{"compound": "3R-YCuO2", "method": "DFT (r2SCAN)", "theoretical Eg [eV]": 2.94, "observed": "YCuO2 (phase not stated): optical gap = 3.5 eV"}
{"compound": "orthorhombic FeZr3Ru2Te3", "space_group": "Imm2, #44", "method": "hybrid DFT (HSE06)", "theoretical Eg [eV]": 1.88}
{"compound": "monoclinic EuBi17Sb6Se35Br", "space_group": "Pm, #6", "method": "hybrid DFT (HSE06)", "theoretical Eg [eV]": 0.45}
{"compound": "MgZrCl6", "space_group": "P-31c", "method": "hybrid DFT (HSE06)", "theoretical Eg [eV]": 4.86}
{"compound": "1T-TiS2", "space_group": "P-3m1", "method": "hybrid DFT (HSE06)", "theoretical Eg [eV]": 0.48, "observed": "band gap = 0.3 eV (give or take 0.1, an indirect gap, at an unstated temperature, by angle-resolved photoemission, on a nearly stoichiometric sample)"}
{"compound": "orthorhombic BaHgSe2", "space_group": "Pca21, #29", "method": "r²SCAN+rVV10", "theoretical Eg [eV]": 2.16, "observed": "BaHgSe2 (Pmc21): band gap = 1.56 eV (optical diffuse reflectance spectroscopy)"}
{"compound": "PtCd15Ge8Si8P32", "space_group": "P-4", "method": "r²SCANh", "theoretical Eg [eV]": 0.87}
{"compound": "rhombohedral PtTi14As7Te14", "space_group": "R-3, #148", "method": "DFT (r2SCAN)", "theoretical Eg [eV]": 0.00}
{"compound": "trigonal RbK2TmV2O8", "space_group": "P-3m1, #164", "method": "hybrid DFT (HSE06)", "remark": "4f levels left out", "theoretical Eg [eV]": 4.98}
{"compound": "Li5Y5Al4Si2P4N20", "space_group": "I-4", "method": "hybrid DFT (HSE06)", "theoretical Eg [eV]": 4.87}
{"compound": "CuPt-ordered InGaP2", "space_group": "R3m, #160", "method": "hybrid DFT (HSE06)", "theoretical Eg [eV]": 1.54, "observed": "band gap = 1.8 eV (CuPt-ordered, 298 K, spontaneously ordered sample, approximate value)"}
{"compound": "KSbO3", "space_group": "R-3", "method": "DD-r²SCANH with spin-orbit coupling", "theoretical Eg [eV]": 6.49}
{"compound": "cubic Sr4Sb6O19", "space_group": "I23, #197", "method": "r²SCAN+rVV10", "theoretical Eg [eV]": 2.44}
{"compound": "rhombohedral Mg4TeSe3", "space_group": "R3m, #160", "method": "hybrid DFT (HSE06)", "theoretical Eg [eV]": 2.46}
{"compound": "ZrInBi", "space_group": "P4/nmm", "method": "r²SCAN+rVV10", "theoretical Eg [eV]": 0.00}
{"compound": "AcCu3O4", "space_group": "Pm-3n", "method": "DFT (r2SCAN)", "theoretical Eg [eV]": 0.00}
{"compound": "Th3SnO7", "space_group": "P4/nmm", "method": "DFT (r2SCAN)", "theoretical Eg [eV]": 2.33}
{"compound": "rhombohedral Sc2GaAlO6", "space_group": "R3m, #160", "method": "HSE06+D3", "theoretical Eg [eV]": 5.18}
{"compound": "monoclinic rhodium diarsenide", "space_group": "P21/c, #14", "method": "hybrid DFT (HSE06)", "theoretical Eg [eV]": 0.73, "observed": "optical gap = 1.15 eV (powder, 298 K, diffuse reflectance)"}
{"compound": "trigonal RaMg2Sb2", "space_group": "P-3m1, #164", "method": "hybrid DFT (HSE06)", "theoretical Eg [eV]": 1.42}
{"compound": "monoclinic Si39C41", "space_group": "C2, #5", "method": "DD-r²SCANH", "theoretical Eg [eV]": 2.46}
{"compound": "monoclinic Ca7Ga16CrSe16S16", "space_group": "P2, #3", "method": "r²SCANh", "theoretical Eg [eV]": 2.68}
{"compound": "monoclinic lutetium pyrogermanate", "space_group": "C2/m, #12", "method": "hybrid DFT (HSE06)", "theoretical Eg [eV]": 5.75}
{"compound": "monoclinic tin(II) phosphite", "space_group": "Cc, #9", "method": "r²SCAN+rVV10", "theoretical Eg [eV]": 3.76}
{"compound": "Y2Cu3O6", "space_group": "C2/m", "method": "r²SCAN+U", "theoretical Eg [eV]": 0.66}
{"compound": "Ba2Ca(BO3)2", "space_group": "C2/m", "method": "hybrid DFT (HSE06)", "theoretical Eg [eV]": 6.37}
{"compound": "cubic lithium aluminum oxide", "space_group": "Fd-3m, #227", "method": "GW (G0W0@r²SCAN)", "theoretical Eg [eV]": 9.98}
{"compound": "monoclinic Mg27Cd8SnTe36", "space_group": "Pm, #6", "method": "HSEsol", "theoretical Eg [eV]": 2.36}
{"compound": "Ni2PtN", "space_group": "Cmcm", "method": "DFT (PBEsol)", "theoretical Eg [eV]": 0.00}
{"compound": "BaHfSe2S", "space_group": "Pnma", "method": "hybrid DFT (HSE06)", "theoretical Eg [eV]": 1.43}
{"compound": "Ag3Nb4O12", "space_group": "R3", "method": "DFT (r2SCAN)", "theoretical Eg [eV]": 0.00}
{"compound": "B20 cobalt monosilicide", "space_group": "P213, #198", "method": "hybrid DFT (HSE06)", "theoretical Eg [eV]": 0.00}